Simulation summary

Task: estimate the r2SCAN+D3(BJ)-ATM result for C$_{10}$H$_{6}$Br$_{2}$AgI$_{4}$N$_{2}$ (No. 2).
Answer: computed E$_{gap}$ 0.0 eV

Q: What does MACE-MPA-0 (machine-learned potential) give for calcium lead telluride (CaPbTe$_{2}$) (No. 123) (remark: without LO-TO splitting)?
A: The highest phonon wavenumber at q = 0 (without LO–TO splitting) is 122 cm^-1.

Q: What does MACE-MPA-0 (machine-learned potential) give for WTi$_{4}$ intermetallic (No. 12)?
A: The mean atomic volume is 17 Å^3/atom.

Task: estimate the DFT-r2SCAN result for B1 gallium nitride.
Answer: mean atomic volume 9 Å^3/atom
In the lab, GaN (P63mc) shows a volume of 11.52 Å³/atom (diffraction).

Task: estimate the DFT-r2SCAN result for cesium hexafluoroiridate(IV) (Cs$_{2}$IrF$_{6}$) (No. 225) ((111) in-plane biaxial strain of +3%).
Answer: mean atomic volume 21 Å^3/atom
As measured, unstrained Cs2IrF6 (P-3m1) has a volume of 18.78 Å³/atom (296 K, diffraction).

Q: What does WC give for Cu3Au-type PtCu$_{3}$ (remark: doubtful)?
A: The average v$_{F}$ is 4.979 10⁵ m/s.

Q: What does DFT-PBEsol give for W$_{4}$ReMo$_{3}$Sn$_{4}$ intermetallic (No. 38)?
A: The E$_{form}$ is 0.0 eV per atom.

Task: estimate the rigid-ion Morse (force field) result for germanium dioxide (GeO$_{2}$) (No. 12).
Answer: mean atomic volume 24 Å^3/atom
In the lab, GeO2 (P42/mnm) shows a volume of 9.26 Å³/atom (diffraction).